DFT results

In experiments on NaF (Fm-3m), the volume is 12.49 Å³/atom (341 K, diffraction). With BLYP, we obtain for villiaumite (sodium fluoride) a volume of 13 Å^3/atom.